AlCo2O4 (Imma, No. 74) / r2SCAN+U / mean atomic volume 9.5 Å³/atom
Ir3Ru (I4/mmm, No. 139) / r2SCAN / rigidity modulus 244 GPa / Young's modulus 601 GPa
F6LiNiRb2 (C2/m, No. 12) / r2SCAN+U / enthalpy of formation -2.68 eV per atom
Li2MnO4V (Pc, No. 7) / r2SCAN+U / enthalpy of formation -2.32 eV per atom
BeO6P2 (I2_12_12_1, No. 24) / PBE / ρ 1.80 g cm⁻³ / crystal binding energy relative to isolated atoms 5.48 eV per atom
Cu2SiSe3 (Imm2) / HSE06 with spin-orbit coupling / Eg,dir − Eg (HSE06+SOC) 0.05 eV / Eg(HSE06) − Eg(HSE06+SOC) 0.02 eV
KBeH3 (P212121) / r2SCAN+rVV10 / mean atomic volume 13.0 Å³/atom [experimental value: KBeH3 (P21/c): volume = 16.82 Å³/atom (diffraction)]
F6FeRu (P-1, No. 2) / r2SCAN+rVV10 / largest local moment 3.95 μ_B / saturation magnetic polarisation Js 0.00 T / ferromagnetic stabilization energy relative to the lowest competing magnetic order -125 meV per magnetic atom
Na2Se3Sn (Cc, No. 9) / r2SCAN+rVV10 / mean atomic volume 27.0 Å³/atom
AgGdTe2 (P3m1) / r2SCAN+rVV10 / mean atomic volume 31.6 Å³/atom
Al3Sn3Yb2 (Pmmm, No. 47) / r2SCAN / DOS at the Fermi level 0.50 per eV per atom
Cl2Mn2O (Fddd, No. 70) / a study of an altermagnet's splitting in HSE06 (with r2SCAN+U+rVV10's k-mesh correction) / average altermagnetic splitting ⟨ΔE⟩ from HSE06 0.091 eV
LiYTeSe (C2/m) / HSE06 / theoretical band-gap energy 2.10 eV
AsCd3I3 (Amm2, No. 38) / HSE06 / theoretical band-gap energy 1.65 eV
Ca3O7Ti2 (I4/mmm, No. 139) / r2SCAN / total magnetic moment per atom 0.00 μB per atom
BaEr2S2Se3Sr (Cmc2_1, No. 36) / PBE / ρ 5.56 g cm⁻³
H7Mg2Mn (Fmm2, No. 42) / PBE / mean atomic volume 7.4 Å³/atom
LuMnRbSe3 (Cmcm, No. 63) / r2SCAN+rVV10 / mean atomic volume 27.6 Å³/atom
Ba2MnO6Tc (Pmn2_1, No. 31) / r2SCAN+U / mean atomic volume 14.5 Å³/atom
CaClNiO2 (Cmcm, No. 63) / r2SCAN+U (remark: the magnetic order is undecided) / total magnetic moment per atom 0.00 μB per atom
BaO3V (P6_3/mmc, No. 194) / r2SCAN / theoretical smallest direct band-gap energy Eg,dir 0.33 eV
Be4MoNb (P-3m1, No. 164) / r2SCAN / rigidity modulus 137 GPa / Young's modulus 328 GPa
B2CaNi3 (P6_422, No. 181) / r2SCAN / total magnetic moment per atom 0.00 μB per atom
ScHTe (P-6m2), start: r²SCAN / GW (G0W0 from r2SCAN) / theoretical band-gap energy 1.42 eV
cubic BaF2 / an optimally tuned hybrid (PBE-based) / tuned short-range Fock exchange fraction α 42.2 % / ⟨r²⟩ − ⟨r⟩² of the Wannier function used for tuning 0.98 Å²
double perovskite Cs2NaScCl6 (Fm-3m) / r2SCAN / mean atomic volume 29.0 Å³/atom
Cs4CdP2 (R-3m) / r2SCAN / ρ 3.66 g cm⁻³ / signed distance to the hull of all other phases (positive above) -107 meV atom⁻¹ / crystal binding energy relative to isolated atoms 1.97 eV per atom
Fe2Li3O5 (P1, No. 1) / r2SCAN+U / mean atomic volume 8.8 Å³/atom
CaO4S (P2_13, No. 198) / r2SCAN / ρ 2.34 g cm⁻³ / signed distance to the hull of all other phases (positive above) 125 meV atom⁻¹ / crystal binding energy relative to isolated atoms 5.00 eV per atom [experimental value: CaO4S (Cmcm): density = 2.96 g/cm³ (anhydrous), cohesive energy = 4.9883 eV per atom (298 K, standard enthalpy of atomisation)]
H2O3Se (P2_12_12_1, No. 19) / r2SCAN+D4 / total magnetic moment per atom 0.00 μB per atom
Br2CrF (Immm, No. 71) / r2SCAN+rVV10 / total magnetic moment per atom 0.00 μB per atom
Ir3S4Sb (Cc, No. 9) / r2SCAN+rVV10 / ρ 10.16 g cm⁻³ / signed distance to the hull of all other phases (positive above) 89 meV atom⁻¹ / crystal binding energy relative to isolated atoms 5.20 eV per atom